Simulation summary

Compound	Space group	experiment	Functional	Compression modulus [GPa]
Be13Zn3Cd4Te20	No. 115	-	r²SCAN+rVV10	55
TlHf3C2	No. 194	-	DFT (PBEsol)	161
lithium peroxide (Li2O2)	No. 12	Li2O2 (P63/mmc): bulk modulus 94.77 GPa (powder, synchrotron XRD in a diamond anvil cell to 57 GPa)	DFT (r2SCAN)	73
Cu4K2Si3Te9	No. 204	-	r²SCAN+rVV10	22
RuMgScH6	No. 216	-	DFT (r2SCAN)	91
Zn2Co2ErC	No. 123	-	DFT (r2SCAN)	155
MoWTe4	No. 8	-	DFT (r2SCAN)	26
Ru2Ni2La2PbSrO12	No. 1	-	DFT (r2SCAN)	162
K2(NO3)(N3)	Pca21	-	r²SCAN+rVV10	27
Zn2Pd3	No. 65	-	DFT (r2SCAN)	162
SnNiDy	No. 62	-	DFT (r2SCAN)	98
Co7Fe2Si3	No. 71	-	DFT (r2SCAN)	239